First-principles data

CsMn₂AsPo (space group I4mm, No. 107), transition: Néel
functional: r²SCAN+rVV10 fit to orders, Monte Carlo
Néel point from a spin-model fit to magnetic orders: 504 K

CoRh2O4 (space group Fd-3m)
functional: r²SCAN+U fit to orders, Monte Carlo
Néel point from a spin-model fit to magnetic orders: 20 K
observed: Néel temperature 27 K

Mn2F5 (space group C2/c)
functional: r²SCAN+U fit to orders, Monte Carlo
Néel point from a spin-model fit to magnetic orders: 105 K
observed: Mn2F5 (phase not stated): Néel temperature 54 K (magnetic measurements)

Gd₂OsO₇ (space group Cmcm, No. 63), transition: Néel
functional: r²SCAN fit to orders, Monte Carlo
Néel point from a spin-model fit to magnetic orders: 4 K

sodium nickel fluoride (space group Pnma, No. 62)
functional: r²SCAN+U fit to orders, Monte Carlo
Néel point from a spin-model fit to magnetic orders: 109 K
observed: Néel temperature 156 K (orthorhombic distorted perovskite)

Rb2NiMnCl6 (space group P4/mmm)
functional: r²SCAN+U fit to orders, Monte Carlo
Néel point from a spin-model fit to magnetic orders: 214 K

CsFeO₂ (space group P2₁2₁2₁, No. 19), transition: Néel
functional: r²SCAN fit to orders, Monte Carlo
Néel point from a spin-model fit to magnetic orders: 1189 K

FeCrF₇ (space group Imma, No. 74), transition: Néel
functional: r²SCAN+U fit to orders, Monte Carlo
Néel point from a spin-model fit to magnetic orders: 39 K

CoVO₃ (space group P1̄, No. 2), transition: Néel
functional: r²SCAN+U fit to orders, Monte Carlo
Néel point from a spin-model fit to magnetic orders: 112 K
observed: Néel temperature 142 K (triclinic distorted ilmenite)

potassium manganese chloride (space group Pm3̄m, No. 221)
functional: r²SCAN+U+rVV10 fit to orders, Monte Carlo
Néel point from a spin-model fit to magnetic orders: 121 K
observed: KMnCl3 (Pnma): Néel temperature 100 K (roughly)

Li₃NiOF₃ (space group P4/mmm, No. 123)
functional: r²SCAN+U fit to orders, Monte Carlo
Néel point from a spin-model fit to magnetic orders: 141 K

cuprous ferrite (space group Pna2₁, No. 33), transition: Néel
functional: r²SCAN fit to orders, Monte Carlo
Néel point from a spin-model fit to magnetic orders: 754 K
observed: CuFeO2 (3R delafossite, R-3m): Néel temperature 14 K (upper transition, to partially disordered amplitude-modulated state)

Sr₂NiPoO₆ (space group P2₁/c, No. 14), transition: Néel
functional: r²SCAN+U fit to orders, Monte Carlo
Néel point from a spin-model fit to magnetic orders: 63 K

Co₅S₄Br₂ (space group P4̄m2, No. 115), transition: Néel
functional: r²SCAN+rVV10 fit to orders, Monte Carlo
Néel point from a spin-model fit to magnetic orders: 258 K

KNiCoF6 (space group Cccm), transition: Néel
functional: r²SCAN+U fit to orders, Monte Carlo
Néel point from a spin-model fit to magnetic orders: 360 K

KTlNi₂Cl₆ (space group Fm3̄m, No. 225), transition: Néel
functional: r²SCAN+rVV10 fit to orders, Monte Carlo
Néel point from a spin-model fit to magnetic orders: 584 K

NiTeO₄ (space group P2₁/c, No. 14), transition: Néel
functional: r²SCAN+U fit to orders, Monte Carlo
Néel point from a spin-model fit to magnetic orders: 48 K

K2HgPdF6 (space group P21/c), transition: Néel
functional: r²SCAN fit to orders, Monte Carlo
Néel point from a spin-model fit to magnetic orders: 38 K

MgMnCl₄ (space group Fdd2, No. 43), transition: Néel
functional: r²SCAN+U fit to orders, Monte Carlo
Néel point from a spin-model fit to magnetic orders: 29 K

copper iron sulfide (space group Pna2₁, No. 33), transition: Néel
functional: r²SCAN fit to orders, Monte Carlo
Néel point from a spin-model fit to magnetic orders: 1036 K
observed: CuFeS2 (chalcopyrite, I-42d): Néel temperature 550 °C

MnS (space group P42/mnm)
functional: r²SCAN+rVV10 fit to orders, Monte Carlo
Néel point from a spin-model fit to magnetic orders: 242 K
observed: MnS (α, Fm-3m): Néel temperature 160 K (approximate)

cobalt(III) fluoride (space group C2/c, No. 15)
functional: r²SCAN+U fit to orders, Monte Carlo
Néel point from a spin-model fit to magnetic orders: 369 K
observed: CoF3 (R-3c): Néel temperature 460 K (Mössbauer spectroscopy)

KTiF3 (space group Pnma), transition: Néel
functional: r²SCAN+U fit to orders, Monte Carlo
Néel point from a spin-model fit to magnetic orders: 19 K

KCoCl₃ (space group R3̄c, No. 167)
functional: r²SCAN+U fit to orders, Monte Carlo
Néel point from a spin-model fit to magnetic orders: 178 K

Ba₂Ag₂NiO₂Se₂ (space group I4/mmm, No. 139), transition: Néel
functional: r²SCAN fit to orders, Monte Carlo
Néel point from a spin-model fit to magnetic orders: 145 K

Rb₂NiPdF₆ (space group I4/mmm, No. 139), transition: Néel
functional: r²SCAN+U fit to orders, Monte Carlo
Néel point from a spin-model fit to magnetic orders: 29 K

Rb₃NiF₅ (space group P4/mmm, No. 123), transition: Néel
functional: r²SCAN+U fit to orders, Monte Carlo
Néel point from a spin-model fit to magnetic orders: 72 K

RbMn4AsSe3 (space group Amm2), transition: Néel
functional: r²SCAN+rVV10 fit to orders, Monte Carlo
Néel point from a spin-model fit to magnetic orders: 466 K

cesium nickel tribromide (space group Pm3̄m, No. 221), transition: Néel
functional: r²SCAN+rVV10 fit to orders, Monte Carlo
Néel point from a spin-model fit to magnetic orders: 534 K
observed: CsNiBr3 (P63/mmc): Néel temperature 11.5 K (lower of two transitions)